Computed values

In the lab, TiAl (P4/mmm) shows a formation enthalpy of -72.4 kJ/mol (from fcc Al and alpha-Ti). Calculations on TiAl (titanium aluminide) (Pmmm, #47) with LDA (remark: doubtful: it includes the strain energy of another functional's geometry) yield a ΔHf of -0.21 eV/atom.
Calculations on a neutral missing Al atom (6-fold site) in theta-aluminum oxide (C2/m, #12) (supercell of 30 atoms) with revPBE yield a total magnetic moment per cell of 3 Bohr magnetons and a highest spin moment of any atom of 0.502 Bohr magnetons.
With PET-OMAD-S+D3(BJ) (machine-learned potential), we obtain for SnBeS2 (Cm) a volume of 18.1 Å³ per atom.
When Cu2O (Pn-3m) is measured, the band gap is 2.17 eV (cuprite, single crystal, 1.2 K, optical absorption). With PBEsol, we obtain for Cu2O (Pn-3m) a calculated band gap of 0.55 eV.
With PET-OMat-S (machine-learned potential), we obtain for VNbC2 (P-6m2, #187) a ΔHf of -0.14 eV/atom.
With PET-OMat-S (machine-learned potential), we obtain for the (111) surface of Cu3Ni (Pm-3m) (8.2 Å film) a surface energy γ of 1.60 J m⁻².
Calculations on the (110) surface of Fe2PtPd (Pmmm) (6.5 Å film) with PBEsol yield a mean nearest-neighbor separation of 2.595 Å, a slab thickness d between the centres of the outermost atoms of 4.360 Å and a minimum interatomic distance of 2.580 Å.
With r²SCAN, we obtain for ordered Sn0.5Ge0.5O2 (Cmmm, #65) a volume of 10.7 Å³ per atom.
Calculations on a neutral As vacancy in zinc-blende InAs (F-43m) (32-atom cell) with PBE (remark: doubtful) yield a total magnetic moment per cell of 0.000 Bohr magnetons and a highest spin moment of any atom of 0.000 Bohr magnetons.
With PW91, we obtain for the (0001) surface of In2S3 (R-3c) (8.7 Å film) an ionization potential of 6.85 eV.
With PBEsol, we obtain for a (110)-oriented TaRu2Al surface (P4/mmm, #123) (slab thickness = 8.7 Å) a surface energy γ of 2.66 J m⁻².
Calculations on ordered Sn0.5Ge0.5S0.25Se0.75 (R3m, #160) with PBE yield a calculated largest Eg near the Fermi energy of 0.380 eV and a calculated energy separation between the highest filled and lowest empty states of 0.380 eV.
Measurements on SnS2 (P-3m1) find an ionisation energy of 6.44 eV (single crystal, 300 K, slight surface contamination, possible band bending, XPS). With PBEsol+D3(BJ), we obtain for a two-dimensional structure of 2H-tin disulfide (layer count 1) an ionization potential of 6.74 eV.
With HSE06@PBE, we obtain for a two-dimensional structure of ordered In0.5Ga0.5S0.5Se0.5 (R3m, #160) (layer count 1) a calculated smallest valence-to-conduction band gap at the same k-point of 2.759 eV.
Calculations on NbWSe4 (P-6m2, #187) with r²SCAN yield an electronic DOS in a window of about ±0.4 eV centered on the Fermi energy of 0.375 states/eV per atom.
With PBE0@PBE, we obtain for a neutral Ga antisite on the In site in ordered CdIn1.5Ga0.5O4 (R-3m, #166) (supercell of 28 atoms) a calculated largest Eg near the Fermi energy of 3.170 eV and a calculated energy separation between the highest filled and lowest empty states of 3.170 eV.